Compound & Symmetry & Case & Method & Remark & Result & measured \\
\hline
cubic KCdF3 & - & - & HSE06 hybrid DFT & - & lowest photon energy hν with α ≥ 10 μm⁻¹ 7.107 eV; 589 nm reflectivity 2.851 %; real part of the complex refractive index at 589 nm 1.406; extinction coefficient at 589 nm 0.000; real part of the complex refractive index at 193 nm 1.559; extinction coefficient at 193 nm 0.000 & KCdF3 (Pnma): refractive index 1.46 (at 589 nm) \\
scheelite-type CaMoO4 & - & ε_biax = -1% in the (001) plane & HSE06@PBE & - & theoretical lowest direct band-gap energy E_dir 5.218 eV & unstrained CaMoO4 (tetragonal scheelite, I41/a): band gap 4.5 eV (single crystal, optical absorption) \\
Co2PdSi2 (cobalt palladium silicide) & P4/mbm & - & PBEsol+DMFT & - & long-time d-shell moment in the paramagnet (maximum over sites) 0.102 Bohr magnetons; largest instantaneous d-electron local moment 1.327 Bohr magnetons; quasiparticle mass enhancement factor m*/mb 1.283 & - \\
NaFeAs2O6 & R3 & - & HSE06 hybrid DFT & not the ground state & theoretical band-gap energy 2.86 eV & - \\
CdCuTiSe4 (cadmium copper titanium selenide) & I-4 & - & DFT-LDA & - & E_f -0.46 eV per atom & - \\
B2 TaRu & Pm-3m & at 1.5 GPa & DFT (PBEsol) & - & electronic DOS in a window of about ±0.2 eV centered on the Fermi energy 1.525 states/eV per atom; ⟨vF⟩ 3.503 10⁵ m/s & - \\
Sc4RhPt2Pd & R-3m & - & r2SCAN meta-GGA & - & a-axis length 4.627 Å; unit-cell edge length c 22.68 Å; ρ_calc 9.235 g/cm3; average nearest-neighbor distance ⟨dNN⟩ 2.808 Å & - \\
intermetallic Mg2Ru2Ga3 & C2/m & - & DFT (PBEsol) & - & volume per atom 16.3 Å³ per atom & - \\
ordered EuMg0.5Zn0.5Al3 & C222 & ε_biax = +3% in the (100) plane & DFT (PBEsol) & - & d_max from Zn to its first coordination shell 2.629 Å; (100) out-of-plane strain -1.353 % & - \\
MnNi2Li & Fm-3m & - & MS-B86bl & - & theoretical band-gap energy 0.00 eV & - \\
Ni2SiO4 & Fd-3m & uniaxially strained by -0.5% along [111] & HSE06 hybrid DFT & - & a-axis length 8.043 Å; ρ_calc 5.348 g/cm3; average nearest-neighbor distance ⟨dNN⟩ 1.770 Å; minimum distance from Si to its nearest neighbors 1.654 Å; d_max from Si to its first coordination shell 1.655 Å; mean transverse normal strain 0.150 % & unstrained Ni2SiO4 (spinel, Fd-3m): a = 8.044 Å (single crystal, single-crystal X-ray diffraction), density 5.35 g/cm³ \\
intermetallic MnFe2Al3 & Cmmm & pressurized to 6 GPa & DFT (PBEsol) & - & volume per atom 11.5 Å³ per atom & - \\
KNaCeCl6 (potassium sodium cerium chloride) & Cm & - & HSE06 hybrid DFT & doubtful: it includes the strain energy of another functional's geometry & E_f -2.08 eV per atom & - \\
intermetallic FeCo4Pd2Pt3 & Pmm2 & pressurized to 15 GPa & DFT (PBEsol) & - & a-axis length 2.606 Å; lattice constant b 3.595 Å; unit-cell edge length c 13.04 Å; ρ_calc 14.81 g/cm3; average nearest-neighbor distance ⟨dNN⟩ 2.569 Å; minimum distance from Fe to its nearest neighbors 2.581 Å & - \\
Hf3Si3N8 & C2 & ε_biax = -0.5% in the (001) plane & r2SCAN meta-GGA & - & a-axis length 9.221 Å; lattice constant b 7.300 Å; unit-cell edge length c 6.589 Å; ρ_calc 7.539 g/cm3; average nearest-neighbor distance ⟨dNN⟩ 1.790 Å; minimum distance from Si to its nearest neighbors 1.693 Å & - \\
ScBiO3 (scandium bismuth oxide) & Cc & pressurized to 10 GPa & DFT (PBEsol) & - & a-axis length 9.548 Å; lattice constant b 5.539 Å; unit-cell edge length c 9.837 Å; ρ_calc 8.089 g/cm3; average nearest-neighbor distance ⟨dNN⟩ 2.076 Å; minimum distance from Sc to its nearest neighbors 2.035 Å & - \\
intermetallic Mg3Lu4Al & P4/mmm & - & HSE06 hybrid DFT & - & volume per atom 25.0 Å³ per atom & - \\
SrLiSeF & P4/nmm & - & HSE06 hybrid DFT & - & theoretical lowest direct band-gap energy E_dir 4.134 eV & - \\
RbAu2PSe4 & I222 & ε_biax = +0.75% in the (001) plane & r2SCAN meta-GGA & - & harmonic average of the effective mass of holes over crystal directions 0.650 m_0; total energy per atom referenced to zero strain 0.474 meV atom⁻¹; average in-plane stress (σxx + σyy)/2 (tensile > 0) 0.341 GPa & - \\
VIrCoGe (vanadium iridium cobalt germanide) & P4mm & - & r2SCAN meta-GGA & - & E_f -0.09 eV per atom & - \\
BaMo2O4 & Imma & - & SCAN+rVV10 & - & E_f -2.12 eV per atom & - \\
Li2ScAlO4 (lithium scandium aluminum oxide) & R-3m & - & mBJ & - & average electron effective mass 1.70 m_0 & - \\
CaO (calcium oxide) & Pm-3m & pressurized to 4 GPa & r²SCAN50 & - & theoretical lowest direct band-gap energy E_dir 8.399 eV & CaO (NaCl type, Fm-3m) at ambient pressure: smallest direct gap 6.88 eV (single crystal, 2 K, direct gap at X point) \\
Sn3As4 (tin arsenide) & P-43m & pressurized to 3 GPa & DFT-LDA & - & softest optical mode frequency at q = 0 (negative if unstable) 57.22 1/cm & - \\
W2Ru5Cu & Amm2 & - & r²SCAN+rVV10 & - & theoretical band-gap energy 0.00 eV & - \\
ordered In0.75Al0.25As0.75P0.25 & P3m1 & - & DFT (PBEsol) & - & volume per atom 26.1 Å³ per atom & - \\
WTi3Se8 (tungsten titanium selenide) & P-6m2 & - & rev-vdW-DF2 & - & electronic DOS in a window of about ±0.4 eV centered on the Fermi energy 0.423 states/eV per atom & - \\
Sr2NH & Fd-3m & on the lattice of Sr2NF & r2SCAN meta-GGA & - & average electron effective mass 0.70 m_0 & - \\
CdAsI & P21/m & under biaxial strain of +3% in the (001) plane, other dimensions fixed & rVV10 & - & average nearest-neighbor distance ⟨dNN⟩ 2.731 Å; minimum distance from Cd to its nearest neighbors 2.727 Å; d_max from Cd to its first coordination shell 2.869 Å & - \\
6H-SiC & P63mc & - & HSE06 hybrid DFT & - & theoretical band-gap energy 2.92 eV & band gap 3.03 eV (6H, 300 K) \\
GdCuAl4Ge2 (gadolinium copper aluminum germanide) & R-3m & in the unit cell of GdAuAl4Ge2 & DFT (PBEsol) & - & electronic DOS in a window of about ±0.2 eV centered on the Fermi energy 0.302 states/eV per atom; DOS spin polarization near EF -37.36 %; maximum spin magnetic moment on a single atom 6.957 Bohr magnetons & - \\
elpasolite Cs2NaYbF6 & - & - & HSE06 hybrid DFT & - & volume per atom 18.4 Å³ per atom & - \\